DFT results

crystal & space group & system & observed & theory & remark & volume [Å³ per atom] \\
\hline
hexagonal BaBr$_{2}$ & P$\bar{6}$2m, #189 & - & BaBr2 (Pnma): volume = 33.90 Å³/atom (diffraction) & PET-OMAD-S (machine-learned potential) & - & 33 \\
K2VW5O18 & Cmmm & - & - & PBE+U & - & 14 \\
Pb2ZrTiO6 & P4mm & -0.8% uniaxial strain along [100] & - & PET-OMat-S (machine-learned potential) & - & 14 \\
YScInN3 & P3m1 & -1.6% biaxial strain in the (10-10) plane & - & PET-OMat-S (machine-learned potential) & - & 13 \\
In$_{2}$Ga$_{2}$PSbAs$_{2}$ & C2, #5 & - & - & PET-OMAD-S (machine-learned potential) & - & 26 \\
Mg$_{2}$GeSnO$_{6}$ & Cc, #9 & - & - & DFT-r2SCAN & - & 13 \\
Cd$_{6}$SSe$_{4}$Te & P3m1, #156 & - & - & DFT-PBE & - & 30 \\
MgCdGe$_{2}$O$_{6}$ & R3, #146 & - & - & SevenNet-l3i5+D3(BJ) (machine-learned potential) & - & 11 \\
Co5Cu & P-6m2 & -1.5% biaxial strain in the (0001) plane & - & SevenNet-0 (machine-learned potential) & - & 11 \\
BaLa2ZrO6 & P21/c & -2% uniaxial strain along [010] & - & PET-OMat-S (machine-learned potential) & - & 17 \\
SiPbN$_{2}$F$_{2}$ & Cmmm, #65 & - & - & AM05 & - & 12 \\
anti-NiAs-type NbN & - & - & volume = 10.55 Å³/atom (diffraction) & AM05 & - & 10 \\
CdHgTe2 & P3m1 & at 1.5 GPa & - & DFT-PBEsol & - & 33 \\
ZrSe3 & P21/m & - & volume = 23.74 Å³/atom (diffraction) & GFN1-xTB (tight binding) & - & 22 \\
In$_{6}$AlP$_{5}$As$_{2}$ & R3m, #160 & - & - & DFT-PBEsol & - & 25 \\
Cd$_{3}$Al$_{2}$O$_{6}$ & R3m, #160 & - & - & DFT (LDA) & - & 12 \\
CuCd$_{2}$ZnO$_{4}$ & P3m1, #156 & - & - & DFT-PBE & - & 14 \\
SnSiGe$_{2}$ & Pmm2, #25 & - & - & DFT-PBEsol & - & 25 \\
spinel Sn3N4 & Fd-3m & - & - & PBE+D3 & - & 14 \\
WTiSeTe$_{3}$ & P3m1, #156 & pressure: 2 GPa & - & DFT (LDA) & - & 22 \\
24R-SiC & R3m & +1.5% uniaxial strain along [11-20] & unstrained SiC (24-layer polytype, R3m): volume = 10.37 Å³/atom (diffraction) & Vashishta (force field) & - & 10 \\
TaNb$_{7}$N$_{8}$ & Pmm2, #25 & +3% uniaxial deformation along [010] & - & DFT-PBEsol & - & 11 \\
H2TeO3 & P1 & at 10 GPa & - & CHGNet 0.3.0 (machine-learned potential) & doubtful: it relaxed to a cell whose proportions differ from the given one's by over 8% & 9 \\
Cs$_{2}$Pb$_{2}$Br$_{3}$I$_{3}$ & Pmmm, #47 & pressure: 0.5 GPa & - & DFT-r2SCAN & - & 45 \\
RuNiCuAl & P4mm, #99 & +2% uniaxial deformation along [001] & - & SevenNet-0 (machine-learned potential) & doubtful: it relaxed to a cell whose proportions differ from the given one's by over 8% & 13 \\
Si$_{3}$C & R3m, #160 & - & - & GFN1-xTB (tight binding) & - & 16 \\
Li2PtP2O7 & Imma & - & - & PET-OMat-S (machine-learned potential) & - & 13 \\
WN & I4/mmm, #139 & - & WN (P-6m2): volume = 10.23 Å³/atom (diffraction) & DFT-PBE & - & 12 \\
Ge$_{4}$SSe$_{3}$ & Pm, #6 & - & - & DFT (LDA) & - & 21 \\
Pt$_{3}$Zn$_{3}$Sn$_{2}$ & Pmm2, #25 & (010) plane strained biaxially by -1% & - & PET-MAD-S 1.6 (machine-learned potential) & - & 17 \\
MgMnBi$_{2}$ & P4/nmm, #129 & - & - & MACE-MPA-0 (machine-learned potential) & doubtful: it relaxed to a cell whose proportions differ from the given one's by over 8% & 25 \\
TaIrAl$_{2}$ & I$\bar{4}$m2, #119 & - & - & DFT-PBEsol & - & 15 \\